First-principles data

Formula  Symmetry  System  Method  V/N [Å³ per atom]  measured
UGa3  Pm-3m  -  HSE06 hybrid DFT  19  volume = 19.16 Å³/atom (diffraction)
ScIn2S4  Imma  -  SevenNet-l3i5 (machine-learned potential)  24  -
Ag2IrCl6  R-3  -  HSE06+D3(BJ)  22  -
ZrNb2WC4  R3m  -  HSE06 hybrid DFT  11  -
Al2GaP2As  Imm2  -  PET-OMat-S (machine-learned potential)  22  -
Zn5HgSe6  P1  -  r2SCAN meta-GGA  22  -
CuIn5  P4/mmm  -  BEEF-vdW  25  -
Nb2Co3Al3  P4mm  +1.5% strain applied along the [110] axis  r2SCAN meta-GGA  14  -
TaP  I4_1md  -3% biaxial strain parallel to (100)  GGA-PBEsol  15  -
Ga4In3N7  R3m  -  GGA-PBEsol  13  -
ordered Ba0.75Sr0.25O  Amm2  -  HSE06 hybrid DFT  26  -
ordered Sr0.5Ca0.5Y2O4  Amm2  -  PET-OMAD-S (machine-learned potential)  14  -